crystal; symmetry; method; computed Eg [eV]; observed
LaTaO4; Cmc21; DFT-HSE06; 4.9; -
NaH₃F₄; P6₃22; r2SCAN+rVV10; 8.0; -
La₂NiO₃F₂; Cccm; r2SCAN+U; 3.2; -
ScOs₂; Fd3̄m; DFT-r2SCAN; 0.0; ScOs2 (C14, P63/mmc): band gap = 0 eV (a metal, no gap)
KWF₇; Cmcm; DFT-r2SCAN; 4.7; -
KPaUO₆; P4/nmm; r2SCAN+U; 2.3; -
V₂MoO₆F₄; Cmc2₁; r2SCAN+rVV10; 1.7; -
RuTe2; Pa-3; DFT-HSE06; 0.7; band gap = 0.39 eV (single crystal, optical absorption)